Computed values

compound; space group; system; method; remark; result; measured
SnGeSi2O8; Cmm2; +0.8% biaxial strain in the (100) plane; rigid-ion Morse (force field); -; "ΔE vs. the undeformed cell 1.924 meV/atom; average in-plane stress (tensile positive) 4.104 GPa"; -
Sn₂SbPCl₂; -; isolated sheet; PBEsol+D3(BJ); doubtful; electron affinity 4.4 eV; -
InMnH₃; No. 160; -; DFT-PBEsol; -; net magnetization 0.2 Bohr magnetons per atom; -
TiRuO3; R3c; -; DFT (LDA); -; calculated smallest valence-to-conduction band gap at the same k-point 0.374 eV; -
CsCl-type cesium iodide; -; -; DFT-r2SCAN; -; calculated smallest valence-to-conduction band gap at the same k-point 4.593 eV; band gap 6.2 eV
BaCdMn2O6; P-6m2; -; PET-OMat-S (machine-learned potential); without LO-TO splitting; highest phonon wavenumber at q = 0 (without LO–TO splitting) 646 cm^-1; -
MgZnCl4; Cmmm; -; SevenNet-0 (machine-learned potential); -; E_form -1.5 eV atom⁻¹; -
BaMn₃Fe₄O₁₂; No. 12; -; PBE+U; -; E_form -1.9 eV atom⁻¹; -
W3MoTeSe7; Pm; +1.5% biaxial strain in the (001) plane; MACE-MPA-0+D3(BJ) (machine-learned potential); -; "ΔE vs. the undeformed cell 6.232 meV/atom; average in-plane stress (tensile positive) 3.057 GPa"; -
TiSiCSn; Pmn21; -; MACE-MPA-0 (machine-learned potential); "doubtful: it relaxed to a cell whose proportions differ from the given one's by over 8%; without LO-TO splitting"; highest phonon wavenumber at q = 0 (without LO–TO splitting) 623 cm^-1; -
high quartz (silicon dioxide); -; +2% uniaxial strain along [0001], other dimensions held; DFT-r2SCAN; -; effective mass of electrons 0.52 m_e; SiO2 (amorphous): electron mass 0.5 m_e (film, tunnelling effective mass, thermally grown thin oxide, Fowler-Nordheim tunnelling)
Co4NiSi10; I4/m; -1.5% biaxial strain in the (001) plane; DFT-PBEsol; -; out-of-plane strain normal to (001) 1.925 %; -
cubic lanthanum dihydride; -; started as I4/mmm; PW91; -; volume 15 Å^3/atom; volume 15.17 Å³/atom (diffraction)
Ba₂YGaTe₅; No. 36; -; HSE06@PBE; -; calculated smallest valence-to-conduction band gap at the same k-point 0.923 eV; band gap 1.08 eV (powder, diffuse reflectance)
CdHgO₂; No. 123; +1.5% biaxial strain in the (001) plane; DFT-PBE; -; out-of-plane strain normal to (001) -1.965 %; -
Sc₂AlInN₄; No. 69; -; PET-OMat-S (machine-learned potential); -; bulk modulus K 197 GPa; -